DFT results

According to DFT (PBE), Nb3CN2 (space group P-6m2) (remark: without LO-TO splitting) has a highest-frequency Γ mode without LO–TO splitting of 653 1/cm. At the DFT (PBE) level, C$_5$Hf$_6$ (space group #12) (remark: without LO-TO splitting) shows a highest-frequency Γ mode without LO–TO splitting of 666 1/cm. According to DFT (PBEsol), AlTh$_2$ (space group #140) (remark: without LO-TO splitting) has a highest-frequency Γ mode without LO–TO splitting of 286 1/cm. According to rev-vdW-DF2, NbScSe$_4$ (space group #10) (remark: without LO-TO splitting) has a highest-frequency Γ mode without LO–TO splitting of 280 1/cm. At the rVV10 level, WMoTe4 (space group Cm) (remark: without LO-TO splitting) shows a highest-frequency Γ mode without LO–TO splitting of 262 1/cm. According to MACE-MPA-0 (machine-learned potential), zinc silicon nitride (space group #160) (remark: without LO-TO splitting) has a highest-frequency Γ mode without LO–TO splitting of 967 1/cm. According to PET-OMat-S (machine-learned potential), CHfZr (space group #31) (remark: without LO-TO splitting) has a highest-frequency Γ mode without LO–TO splitting of 591 1/cm. According to PET-OMat-S (machine-learned potential), Mn$_2$NiPd (space group #123) (remark: without LO-TO splitting) has a highest-frequency Γ mode without LO–TO splitting of 232 1/cm. At the SevenNet-l3i5 (machine-learned potential) level, Fe$_2$GaPrSb (space group #107) (remark: doubtful: it relaxed to a cell whose proportions differ from the given one's by over 8%; without LO-TO splitting) shows a highest-frequency Γ mode without LO–TO splitting of 242 1/cm. At the DFT-LDA level, MnP$_4$Rh (space group #10) (remark: without LO-TO splitting) shows a highest-frequency Γ mode without LO–TO splitting of 471 1/cm. According to PET-OMat-S+D3(BJ) (machine-learned potential), HfS$_5$SeSn$_2$ (space group #8) (remark: without LO-TO splitting) has a highest-frequency Γ mode without LO–TO splitting of 326 1/cm. At the DFT (PBE) level, ReSi$_4$Ta (space group #12) (remark: without LO-TO splitting) shows a highest-frequency Γ mode without LO–TO splitting of 419 1/cm. According to MACE-MPA-0 (machine-learned potential), Zr2NbMoC4 (space group C2/m) (remark: without LO-TO splitting) has a highest-frequency Γ mode without LO–TO splitting of 659 1/cm. At the PET-OMat-S (machine-learned potential) level, N$_5$Sc$_3$Y$_2$ (space group #139) (remark: without LO-TO splitting) shows a highest-frequency Γ mode without LO–TO splitting of 619 1/cm. At the DFT (PBE) level, ordered In$_{0.5}$Ga$_{0.25}$Al$_{0.25}$Sb (space group #8) (remark: without LO-TO splitting) shows a highest-frequency Γ mode without LO–TO splitting of 293 1/cm. At the MACE-MPA-0 (machine-learned potential) level, MnSb$_2$Ti (space group #164) (remark: without LO-TO splitting) shows a highest-frequency Γ mode without LO–TO splitting of 195 1/cm. According to DFT (PBE), CuInSSe (space group #9) (remark: without LO-TO splitting) has a highest-frequency Γ mode without LO–TO splitting of 284 1/cm. According to PET-MAD-S 1.6 (machine-learned potential), ordered W$_{0.5}$Mo$_{0.5}$Ge$_{0.5}$Si$_{1.5}$ (space group #38) (remark: without LO-TO splitting) has a highest-frequency Γ mode without LO–TO splitting of 412 1/cm. At the SevenNet-l3i5 (machine-learned potential) level, ordered Cd$_{0.2}$Hg$_{0.8}$Te (space group #119) (remark: without LO-TO splitting) shows a highest-frequency Γ mode without LO–TO splitting of 134 1/cm. As measured, Cd0.2Hg0.8Te (alloy, F-43m) has a highest zone-centre phonon of 154.2 cm⁻¹ (film, 30 K, far-infrared reflectivity). According to SevenNet-0 (machine-learned potential), ordered W$_{0.5}$Mo$_{0.5}$N (space group #156) (remark: without LO-TO splitting) has a highest-frequency Γ mode without LO–TO splitting of 672 1/cm. At the MACE-MPA-0 (machine-learned potential) level, protactinium diantimonide (space group #129) (remark: without LO-TO splitting) shows a highest-frequency Γ mode without LO–TO splitting of 141 1/cm. According to PET-OMAD-S (machine-learned potential), C$_3$N$_3$NbTa$_5$ (space group #38) (remark: without LO-TO splitting) has a highest-frequency Γ mode without LO–TO splitting of 771 1/cm. According to MACE-MPA-0 (machine-learned potential), CrMoCN (space group P3m1) (remark: without LO-TO splitting) has a highest-frequency Γ mode without LO–TO splitting of 605 1/cm. According to DFT (PBEsol), ordered Hf$_{0.5}$Ti$_{0.5}$GeSi (space group #22) (remark: without LO-TO splitting) has a highest-frequency Γ mode without LO–TO splitting of 342 1/cm.